{"compound": "Lu2CuO4", "space_group": "I4/mmm", "method": "hybrid DFT (HSE06)", "computed energy band gap [eV]": 0.0}
{"compound": "BaPdSe2O6", "space_group": "C2/c", "method": "DFT (r2SCAN)", "remark": "doubtful", "electron band mass [mₑ]": 3.09}
{"compound": "MgPb4S2Se3", "space_group": "R3m", "method": "GW (G0W0@r²SCAN)", "computed energy band gap [eV]": 1.4}
{"compound": "Ga2Al2PAs3", "space_group": "P3m1", "method": "hybrid DFT (HSE06)", "computed minimum direct band gap [eV]": 1.892, "directionally averaged hole effective mass (harmonic mean) [mₑ]": 0.236}
{"compound": "MnRuSi2", "space_group": "P21", "method": "MACE-MPA-0 (machine-learned potential)", "lowest Γ-point phonon frequency excluding acoustic modes (imaginary reported as negative) [cm⁻¹]": 157.6}
{"compound": "YLuTa2O8", "space_group": "I-4", "method": "hybrid DFT (HSE06)", "unit-cell edge length a [Å]": 5.173, "lattice parameter c [Å]": 10.89, "calculated density [g/cm^3]": 8.588, "mean NN distance [Å]": 1.951}
{"compound": "Nb4ZnC2As", "space_group": "P-6m2", "method": "BEEF-vdW", "density of electronic states g(E) within roughly 0.2 eV on either side of the Fermi level [states/eV per atom]": 0.368}
{"compound": "Sc2MnAgC", "space_group": "P4/mmm", "system": "+2.25% [001]/[110] shear strain", "method": "MVS", "reflectance at 589 nm [%]": 39.41, "refractive index at 589 nm": 2.526, "absorption index k at 589 nm": 2.060, "refractive index at 193 nm": 1.595, "absorption index k at 193 nm": 1.793}
{"compound": "FePt3", "space_group": "I4/mmm", "system": "-0.75% (001) biaxial strain", "measured": "unstrained FePt3 (Pm-3m): volume = 14.42 Å³/atom (diffraction)", "method": "HSE12s", "remark": "doubtful", "average volume per atom [A^3/atom]": 15}
{"compound": "Ti6IrBi", "space_group": "Pm-3", "system": "under 6 GPa pressure", "method": "hybrid DFT (HSE06)", "average volume per atom [A^3/atom]": 16}
{"compound": "TaNbWMo", "space_group": "P-43m", "method": "DFT (PBEsol)", "average volume per atom [A^3/atom]": 16}
{"compound": "InSnBi", "space_group": "Pnma", "method": "revTPSS", "density of electronic states g(E) within roughly 0.4 eV on either side of the Fermi level [states/eV per atom]": 0.535}
{"compound": "LiSc2CSn", "space_group": "P4/mmm", "method": "DFT (PBEsol)", "average volume per atom [A^3/atom]": 17}
{"compound": "Cd3Sn2Se2Te3", "space_group": "C2/m", "system": "-0.75% (001) biaxial strain", "method": "DFT (r2SCAN)", "average volume per atom [A^3/atom]": 28}
{"compound": "CaNi2AlAs", "space_group": "I-4m2", "method": "DFT (r2SCAN)", "average volume per atom [A^3/atom]": 16}
{"compound": "BaSrMn4O6", "space_group": "C2/m", "method": "DFT (PBEsol)", "computed energy band gap [eV]": 0.0}
{"compound": "LaInHgTe3", "space_group": "Cmcm", "method": "BEEF-vdW", "electron band mass [mₑ]": 0.33}
{"compound": "B5AlN4P2", "space_group": "R3", "system": "-1% (0001) biaxial strain", "method": "DFT (r2SCAN)", "electron band mass [mₑ]": 0.64}
{"compound": "PbO2", "space_group": "Fm-3m", "system": "at 4.5 GPa", "method": "rSCAN", "density of electronic states g(E) within roughly 0.2 eV on either side of the Fermi level [states/eV per atom]": 0.222, "Fermi-surface average of vF [10⁵ m/s]": 2.166}
{"compound": "Co4PdCu", "space_group": "P-6", "method": "EAM (force field)", "remark": "without LO-TO splitting", "highest Γ-point phonon frequency [cm⁻¹]": 291}
{"compound": "MoCl6", "space_group": "P-31m", "system": "under 1 GPa pressure", "method": "HSE06+D3", "unit-cell edge length a [Å]": 6.003, "lattice parameter c [Å]": 5.515, "calculated density [g/cm^3]": 2.978, "mean NN distance [Å]": 2.272, "minimum distance from Cl to its nearest neighbors [Å]": 2.272, "distance from chlorine to the furthest atom in its first coordination sphere [Å]": 2.272}
{"compound": "BaSrPBr", "space_group": "R3m", "method": "DFT (PBEsol)", "remark": "without LO-TO splitting", "highest Γ-point phonon frequency [cm⁻¹]": 225}
{"compound": "Ta6TiRu", "space_group": "I4/mmm", "method": "PET-MAD-S 1.6 (machine-learned potential)", "average volume per atom [A^3/atom]": 17}
{"compound": "Ba2CdO3", "space_group": "Pnma", "method": "DFT (r2SCAN)", "electron band mass [mₑ]": 0.39}
{"compound": "Hf2ZrVMn2Si4", "space_group": "Cm", "system": "uniaxially strained by +0.8% along [010]", "method": "HISS+SOC", "computed energy band gap [eV]": 0.0}
{"compound": "GeIn2Te4", "space_group": "I-4m2", "method": "PET-OMAD-S (machine-learned potential)", "lowest Γ-point phonon frequency excluding acoustic modes (imaginary reported as negative) [cm⁻¹]": -70.18}
{"compound": "Pb5HgSe6", "space_group": "C2/m", "method": "hybrid DFT (HSE06)", "computed minimum direct band gap [eV]": 1.242}
{"compound": "BaPb2Te3", "space_group": "P-3m1", "method": "DFT (PBEsol)", "directionally averaged hole effective mass (harmonic mean) [mₑ]": 0.258, "modulus of rigidity (Hill average) [GPa]": 21.91, "polycrystalline Young's modulus (Hill) [GPa]": 55.58, "elastic stiffness constant C11 [GPa]": 66.97, "elastic stiffness constant C12 [GPa]": 18.64}
{"compound": "MnAu2Ag6", "space_group": "P-1", "method": "DFT (PBEsol)", "unit-cell edge length a [Å]": 3.997, "lattice constant b [Å]": 6.346, "lattice parameter c [Å]": 6.484, "calculated density [g/cm^3]": 12.28, "mean NN distance [Å]": 2.809}
{"compound": "Tm3PbSi", "space_group": "Pm-3m", "method": "PET-OMat-S (machine-learned potential)", "remark": "without LO-TO splitting", "highest Γ-point phonon frequency [cm⁻¹]": 380}
{"compound": "CdFe3O4", "space_group": "R-3m", "method": "HISS", "magnetic moment per atom [μ_B/atom]": 0.0}
{"compound": "In5Ga2N7", "space_group": "R3m", "method": "DFT (r2SCAN)", "calculated density [g/cm^3]": 6.691, "mean NN distance [Å]": 2.063, "unit-cell edge length a [Å]": 3.433, "lattice parameter c [Å]": 59.21, "mean N-site bond distance (CN = 4) [Å]": 2.108}